First-principles data

With HSE06 hybrid DFT, we obtain for Ga2Se2Te in I4_1md (uniaxial strain ∥ [001]: +1%) a calculated Eg^dir of 2.623 eV, a ΔE vs. the undeformed cell of 0.357 meV atom⁻¹ and a uniaxial stress (tension positive) of 0.387 GPa. Calculations on AgYScAl in F-43m with OFR2 yield a ΔHf of -0.4 eV/atom. Experiment gives unstrained CdTe (F-43m) a highest zone-centre phonon of 141 cm⁻¹ (Raman scattering). Calculations on zinc-blende CdTe in F-43m (+2% biaxial strain in the (110) plane) with r2SCAN meta-GGA (remark: without LO-TO splitting) yield a highest Γ-point phonon frequency of 131 cm^-1. Calculations on BaYLiAg in I4/mmm with r2SCAN+SOC yield a ΔHf of -0.1 eV/atom. Calculations on Ga3AlBP5 in R3m with PET-MAD-S 1.6 (machine-learned potential) yield a lowest optical-branch frequency at the BZ center (negative for an imaginary mode) of 64.72 cm^-1. With HSE06 hybrid DFT, we obtain for KSeO2F in P2_1/m (uniaxial strain ∥ [100]: +0.8%) a calculated band gap of 5.2 eV. Calculations on Ba2SrS3 in Immm with MACE-MPA-0 (machine-learned potential) yield a ΔHf of -2.1 eV/atom. With DFT (PBEsol), we obtain for ordered In0.75Al0.25Sb0.75As0.25 in Cm (uniaxial strain ∥ [100]: -1.5%) a lowest optical-branch frequency at the BZ center (negative for an imaginary mode) of 42.17 cm^-1. With DD-r2SCANH, we obtain for CsLi2P in R-3m a calculated band gap of 1.7 eV. With DD-RSH-CAM, we obtain for Sc4N2O3 in C2/m a calculated band gap of 3.9 eV. Calculations on MgAgGaSe2S in P1 with evGW@r2SCAN yield a calculated Eg^dir of 2.157 eV. Calculations on Hf3SeS5 in R3 with HSE06+D3(BJ) yield a ΔHf of -1.8 eV/atom. With DFT (PBEsol), we obtain for ordered In0.75Ga0.25N in I-42m ((001) in-plane biaxial strain of +3%) an atomic volume of 15 Å3/atom. As measured, unstrained SrHfO3 (cubic perovskite, Pm-3m) has a band gap of 6.1 eV. Calculations on SrHfO3 in Cmcm ((010) biaxial strain, ε∥ = +3%, ε⊥ = 0) with r2SCAN meta-GGA yield a calculated band gap of 4.4 eV. Calculations on Mg2Cd3Se3Te2 in R3m with mTASK yield a mh* (harmonic average over directions) of 0.417 m₀. Calculations on MgHfAsP in P2/m with r2SCAN meta-GGA yield an atomic volume of 20 Å3/atom. Calculations on spinel Ni2GeO4 with PBEsol+DMFT yield a maximum PM-phase persistent d-shell moment of 1.871 μ_B and an instantaneous d-shell moment (maximum over sites) of 1.906 μ_B. Calculations on Cu2TlBSe4 in I-4 with MS0 (remark: doubtful: it includes the strain energy of another functional's geometry) yield an enthalpy of mixing ΔH_mix from the I-42d end members CuBSe2 and CuTlSe2 of 40.71 meV atom⁻¹. With HSE06 hybrid DFT, we obtain for BaLaNb2O6 in P4/mmm an atomic volume of 13 Å3/atom. Calculations on Te4AsP3Se2 in Cm with PET-OMat-S+D3(BJ) (machine-learned potential) (remark: without LO-TO splitting) yield a highest Γ-point phonon frequency of 322 cm^-1. With DFT (PBEsol), we obtain for Li2PdGa in F-43m an atomic volume of 14 Å3/atom. With DFT (PBEsol), we obtain for Sc2ZrGa in Pmm2 (remark: without LO-TO splitting) a highest Γ-point phonon frequency of 244 cm^-1. With PET-OMAD-S (machine-learned potential), we obtain for RuNi2Al3 in P4/mmm an atomic volume of 12 Å3/atom. With HISS+SOC, we obtain for Pb3S2Se in C2/c a calculated band gap of 0.4 eV. With DFT-LDA, we obtain for KNa2P in Fm-3m (remark: without LO-TO splitting) a highest Γ-point phonon frequency of 175 cm^-1. With DFT (PBEsol), we obtain for Sc2In2YN5 in R3m an elastic stiffness constant C13 of 98.93 GPa, an elastic stiffness constant C33 of 349.7 GPa, an elastic stiffness constant C44 of 87.51 GPa, a Poisson's ratio (Voigt–Reuss–Hill average) of 0.261, a polycrystalline longitudinal elastic wave velocity vl of 7.171 km s⁻¹ and an aggregate shear-wave velocity VS of 4.076 km s⁻¹. Calculations on Ti2TaIn in P4/mmm with PET-OMat-S (machine-learned potential) (remark: without LO-TO splitting) yield a highest Γ-point phonon frequency of 237 cm^-1. With AM05, we obtain for Ba3Ca in Fm-3m a ΔHf of 0.0 eV/atom. With HSE06 hybrid DFT, we obtain for Sr4BrCl3I4 in P1 (remark: doubtful: it includes the strain energy of another functional's geometry) a ΔHf of -2.2 eV/atom. With r2SCAN meta-GGA, we obtain for Hg3WN4 in I-42m a mass per unit volume of 10.90 g/cm3, a mean nearest-neighbour (NN) spacing of 2.036 Å, a unit-cell parameter a of 5.076 Å, a unit-cell parameter c of 9.952 Å and an avg. NN distance at the Hg site (4 neighbors) of 2.305 Å. Experiment gives ScSe (Fm-3m) a volume of 20.09 Å³/atom (diffraction). With HSE06 hybrid DFT, we obtain for rock-salt ScSe in Fm-3m an atomic volume of 20 Å3/atom. Measurements on MgGa2 (P63/mmc) find a volume of 19.01 Å³/atom (diffraction). With PET-MAD-S 1.6 (machine-learned potential), we obtain for MgGa2 in C2/c an atomic volume of 19 Å3/atom.